Simulation summary

Within r2SCAN, from the Fermi surface, ScRuP (scandium ruthenium phosphide) (Pnma, no. 62) is found to have a mean plasma frequency of 2.30 eV.
Within r²SCAN, LaGaSi (lanthanum gallium silicide) (I4_1md, no. 109) is found to have a total magnetic moment per atom of 0.00 μB per atom.
MgBeS2 (magnesium beryllium sulfide) (I-42d, no. 122) was studied in r²SCAN, where its ε_inf equals 4.36, its frequency of the lowest-lying optic mode at the zone centre equals 156 cm⁻¹, its top of the phonon spectrum at Γ with the LO–TO correction applied equals 590 cm⁻¹ and its average frequency ω_avg of the polar lattice vibrations equals 355 cm⁻¹.
Li3CoF5 (lithium cobalt fluoride) (P-1, no. 2) was studied in r2SCAN+U (remark: the magnetic order is undecided), where its maximum local moment m_max equals 2.62 Bohr magnetons, its J_s equals 0.39 T and its energy of the lowest non-ferromagnetic order relative to the ferromagnetic state equals 0.0 meV per magnetic atom.
intermetallic K2CuBi (Cmcm, no. 63) was studied in r²SCAN, where its ε_inf equals 7.00.
intermetallic Ta2Nb (Cmme, no. 67) was studied in PBE, where its frequency of the lowest-lying optic mode at the zone centre equals 42 cm⁻¹ and its maximum phonon frequency ω_max at the Gamma point (no NAC) equals 158 cm⁻¹.
TlAgSe (P4/nmm) was studied in r2SCAN+rVV10, where its heat of formation equals -0.30 eV per atom. Measurements on TlAgSe (Pnma) find a formation enthalpy of -74.3 kJ/mol (298 K, EMF).
Within DD-r2SCANH with spin-orbit coupling, Tl2SnP2S6 (P-3) is found to have an E_g^dir − E_g (DD-r2SCANH) of 0.20 eV.
intermetallic LiAl7 (P4/mmm, no. 123) was studied in r²SCAN, where its bulk resistivity at room temperature equals 4.6 μΩ·cm.
Within r2SCAN+rVV10, LiSr2Sn3 (Pmmn) is found to have a total magnetic moment per atom of 0.00 μB per atom.
TlBa2CaCu2O7 (P4/mmm) was studied in r2SCAN+rVV10, where its max. eigenvalue of the ω_p tensor equals 2.94 eV and its plasma frequency anisotropy (ω_p,max − ω_p,min) equals 2.33 eV.
Cs2LiAsO4 (Cmc2_1, no. 36) was studied in r²SCAN, where its V/N equals 18.8 A^3/atom. Measurements on it find a volume of 18.69 Å³/atom (diffraction).